* KLa$_{2}$CuSe$_{6}$ (space group C2/c, monoclinic): r2SCAN meta-GGA V/N 28.2 Å3/atom
* Be$_{2}$OF$_{2}$ (space group Cmc2$_{1}$, orthorhombic): r2SCAN+rVV10 V/N 8.4 Å3/atom
* CSCl$_{6}$ (space group P-1, triclinic): r2SCAN+D4 V/N 24.4 Å3/atom
* K$_{2}$CuAlP$_{2}$ (space group P4$_{2}$/m, tetragonal): HSE06 hybrid DFT V/N 25.4 Å3/atom
* NiMn$_{2}$N$_{2}$ (space group I4/mmm, tetragonal): r2SCAN meta-GGA V/N 9.7 Å3/atom
* ScCo3C (space group Pm-3m): r2SCAN meta-GGA V/N 11.3 Å3/atom
* BaMg(CO$_{3}$)$_{2}$ (space group R-3, rhombohedral): r2SCAN+rVV10 V/N 12.0 Å3/atom; vs expt.: BaMg(CO3)2 (R32): volume = 12.19 Å³/atom (diffraction)
* HfNbSe$_{4}$ (space group R3m, rhombohedral): r2SCAN+rVV10 V/N 23.8 Å3/atom
* CrTiO3 (space group R3c): DFT (PBE) V/N 10.1 Å3/atom
* Sr3AsTe2 (space group P63/mcm): DFT (PBE) V/N 36.2 Å3/atom
* Sc2Ni2Si (space group Cmce): r2SCAN meta-GGA V/N 15.3 Å3/atom
* Mn3O4 (space group Cmcm): r2SCAN meta-GGA V/N 9.9 Å3/atom; vs expt.: Mn3O4 (I41/amd): volume = 11.16 Å³/atom (diffraction)
* NiF$_{3}$ (space group P6/mmm, hexagonal): r2SCAN+U V/N 13.6 Å3/atom
* ScCoH4 (space group Cmcm): r2SCAN meta-GGA V/N 7.2 Å3/atom
* AgRhSe$_{2}$ (space group R-3m, rhombohedral): r2SCAN meta-GGA V/N 19.4 Å3/atom
* TlAu$_{3}$I$_{4}$ (space group P-1, triclinic): r2SCAN+rVV10 V/N 33.8 Å3/atom
* Rb$_{2}$CrI$_{2}$Cl$_{2}$ (space group Cmce, orthorhombic): r2SCAN+rVV10 V/N 33.1 Å3/atom
* NaAlS2 (space group I-42d): r2SCAN+rVV10 V/N 22.1 Å3/atom
* TlGaF$_{4}$ (space group P4/mbm, tetragonal): HSEsol V/N 14.6 Å3/atom
* Tl$_{2}$LuYO$_{4}$ (space group P3m1, trigonal): r2SCAN+rVV10 V/N 16.8 Å3/atom
* BaI$_{2}$ (space group P-62m, hexagonal): DFT (PBE) V/N 43.1 Å3/atom; vs expt.: BaI2 (Pnma): volume = 42.18 Å³/atom (diffraction)
* PbBr$_{2}$ (space group P-62m, hexagonal): r2SCAN meta-GGA V/N 29.8 Å3/atom; vs expt.: PbBr2 (Pnma): volume = 30.32 Å³/atom (diffraction)
* RhSi$_{3}$P$_{3}$ (space group Cm, monoclinic): r2SCAN meta-GGA V/N 16.7 Å3/atom
* NpOF$_{3}$ (space group R3m, rhombohedral): r2SCAN+D4 V/N 15.9 Å3/atom